Simulation summary

According to vdW-DF2, a (1 1 0)-oriented surface of AlAg2 [C2/c, No. 15] (8.2 Å thick layer) (remark: doubtful: a label or description may not fit the structure that was computed) has a work function of 4.24 eV.

According to DFT-PBEsol, Hg substituting for In in SnInAg5 [C2/c, No. 15] (substitution level 1/4) has a substitution energy of 0.16 eV.

At the optB86b-vdW level, A15 AuTa3 shows a density of states within about 0.4 eV of the Fermi level of 1.125 states/eV per atom.

According to SevenNet-0 (machine-learned potential), a neutral vacancy on the Mg sublattice (site 2 of 2) in TiMg7H16 [Fm-3m, No. 225] (24 atoms per supercell, pure elements as reference) has a defect formation energy of 0.70 eV.

According to DFT-PBEsol, a (1 0 0)-oriented surface of Ga2Ni5Sb [I4/mmm, No. 139] (3.7 Å thick layer) has a surface energy of 1.55 J/m².

According to r²SCAN+rVV10, Mo2Pb3CaO10 [Pmm2, No. 25] has a density of 5.978 g/cm³, a mean distance to the nearest neighbour of 1.970 Å, a lattice constant a of 5.686 Å, a lattice constant b of 5.890 Å, a lattice constant c of 8.406 Å and a mean distance from Pb to its 4 nearest neighbours of 2.379 Å.

At the HISS level, a neutral Mo vacancy in VMo [Fd-3m] (32-atom cell) shows a density of states within about 0.4 eV of the Fermi level of 0.731 states/eV per atom.

At the DFT (r2SCAN) level, Cd5STeSe3 [Cm, No. 8] shows an energy of formation of -0.59 eV per atom.

According to DFT-PBEsol, a (11-20)-oriented surface of Ga2SrSi2 [P-3m1, No. 164] (4.2 Å thick layer) has an ionization potential of 3.99 eV.

According to vdW-DF2, a (0 0 1)-oriented surface of Al4NiY2Si2 [I4/mmm, No. 139] (9.5 Å thick layer) has a work function of 3.11 eV.

At the hybrid DFT (HSE06) level, ZrTiNb2Mn8 [P3m1] (remark: doubtful: the cell isn't fully relaxed) shows a volume of 12.8 Å³ per atom.

At the BEEF-vdW level, the (100) surface of Ir3Rh [I4/mmm] (5.7 Å film) shows a work function of 5.50 eV.

At the DFT-PBEsol level, a (1 0 0)-oriented surface of Ga2MgSiAs4 [I-42m, No. 121] (5.8 Å thick layer) (remark: doubtful) shows a work function of 4.49 eV.

At the SCAN+rVV10 level, a neutral vacancy on the Te sublattice (3-fold site) in AlCr4Te8 [F-43m, No. 216] (26-atom supercell) shows a density of states within about 0.4 eV of the Fermi level of 0.225 states/eV per atom, a spin polarisation near the Fermi level of 74.30 %, a net spin moment of the cell of 24 μB and a largest spin moment on one atom of 3.578 μB.

At the HSEsol level, a (110)-oriented film of InAg2Y (thickness ~10 Å, Cu replacing the outermost Ag atoms) shows a calculated band gap of 0.00 eV.

At the hybrid DFT (HSE06) level, a neutral Ga interstitial in GaB4P5 [R3m] (40-atom cell, from the pure elements) (remark: doubtful: it includes the strain energy of another functional's geometry) shows a defect formation energy of 4.91 eV.

According to hybrid DFT (HSE06), Sb substituting for S (site 2 of 2) in In3ScS6 [R3, No. 146] (substitution level 1/18) (remark: doubtful: it includes the strain energy of another functional's geometry) has a substitution energy of 2.76 eV.

At the hybrid DFT (HSE06) level, Au2Co3Ta2 [R-3m, No. 166] (remark: doubtful: it includes the strain energy of another functional's geometry) shows an energy of formation of 0.17 eV per atom.

At the HISS level, 24R-silicon carbide shows a calculated widest gap near the Fermi level of 3.141 eV and a calculated gap between filled and empty levels of 3.141 eV. As measured, it has a band gap of 2.73 eV (24R, indirect, exciton energy gap (exciton binding energy not added), low temperature, optical absorption and luminescence).

According to BEEF-vdW, Ru substituting for Ir (13-fold site) in Al4Ir5Hf [P4/mmm, No. 123] (substitution level 1/20) has a density of states within about 0.4 eV of the Fermi level of 0.235 states/eV per atom.

At the SCAN+rVV10 level, a neutral Sn interstitial in Zr6AuSn2 [P31m] (27-atom cell) shows a density of states within about 0.4 eV of the Fermi level of 0.734 states/eV per atom.

According to DFT (r2SCAN), a (1 0 0)-oriented surface of Pb2SSe [Fmmm, No. 69] (10.6 Å thick layer) has a calculated smallest direct gap of 0.309 eV. When bulk PbS0.5Se0.5 (alloy, Fm-3m) is measured, the band gap is 0.33 eV (300 K).

According to DFT-PBEsol, Cr substituting for Fe (next to 8 Fe) in D03 GaFe3 (substitution level 1/24) (remark: doubtful) has a density of states within about 0.4 eV of the Fermi level of 1.044 states/eV per atom, a spin polarisation near the Fermi level of -21.35 %, a net spin moment of the cell of 41.11 μB and a largest spin moment on one atom of 2.452 μB.

According to DFT (r2SCAN), Mo3Nb [Fm-3m, No. 225] has a volume of 16.1 Å³ per atom.